With LAK, we obtain for the (001) surface of LiAlO2 (space group P41212) (7.9 Å film) a CBM depth below vacuum of 2.35 eV.
Calculations on the (11-20) surface of ordered CdSe<sub>0.5</sub>Te<sub>0.5</sub> (space group P3m1, trigonal) (slab thickness = 4.4 Å) with LDA yield an E<sub>surf</sub> of 0.31 J/m^2.
Calculations on Ba<sub>2</sub>MoO<sub>8</sub>W (space group I-4, tetragonal) with LDA+U yield a calculated energy gap of 4.27 eV.
Calculations on the (110) surface of zinc-blende FeN (space group F-43m) (7.5 Å film) with PET-OMat-S (machine-learned potential) yield an E<sub>surf</sub> of 1.36 J/m^2.
Calculations on LaMn<sub>2</sub>Si<sub>2</sub> (space group I4/mmm, tetragonal) with BLYP yield a calculated energy gap of 0.00 eV.
Calculations on the (110) surface of Pb<sub>4</sub>SSe<sub>2</sub>Te (space group P4mm, tetragonal) (slab thickness = 15.4 Å) with r2SCAN yield a CBM depth below vacuum of 3.79 eV.
With PET-OMat-S (machine-learned potential), we obtain for Be<sub>2</sub>Si<sub>2</sub>TaY (space group P-3m1, trigonal) (remark: without LO-TO splitting) a highest optical phonon frequency at Γ of 648 cm-1.
As measured, V2B3 (Cmcm) has a volume of 8.41 Å³/atom (diffraction). Calculations on V2B3 (space group Cmcm) with PBE yield a V/N of 8.3 Å3/atom.
Calculations on an atomically thin sheet of SSeW (biaxial strain ε<sub>∥</sub> = -1%) with HSE06@PBE (remark: doubtful) yield a CBM depth below vacuum of 2.95 eV.
Calculations on AlCoRhTi (space group P4mm, tetragonal) with PBEsol (remark: without LO-TO splitting) yield a highest optical phonon frequency at Γ of 400 cm-1.
Calculations on Au<sub>2</sub>CuSc<sub>3</sub>Si<sub>3</sub> (space group Amm2, orthorhombic) with PBE yield a ΔE<sub>f</sub> of -0.74 eV/atom.
Calculations on La<sub>3</sub>NbO<sub>14</sub>TaY<sub>3</sub> (space group P1, triclinic) with PBEsol (remark: doubtful) yield a conduction-band effective mass of 1.60 m_e.
Calculations on Vac<sub>S</sub><sup>×</sup> (next to 1 As, 2 Cu and 1 Pt) in AsCuPtS<sub>2</sub> (space group Cmc2<sub>1</sub>, orthorhombic) (30-atom supercell) with PBEsol (remark: doubtful: the average over energy may be far from the value at the Fermi level itself, and can even change the other way) yield a density of states within about 0.4 eV of the Fermi energy of 0.257 states/eV per atom.
Calculations on the (110) surface of Se<sub>2</sub>Si (space group I-42d, tetragonal) (slab thickness = 10.6 Å) with PBE yield an E<sub>vac</sub> − E<sub>VBM</sub> of 6.17 eV.
With LDA, we obtain for Hf3Rh3Si2Ge (space group P-6) (remark: doubtful: it includes the strain energy of another functional's geometry) a ΔE<sub>f</sub> of -1.03 eV/atom.
Calculations on Zr3TiN4 (space group Pm-3m) with PBEsol yield a density of states within about 0.4 eV of the Fermi energy of 0.372 states/eV per atom.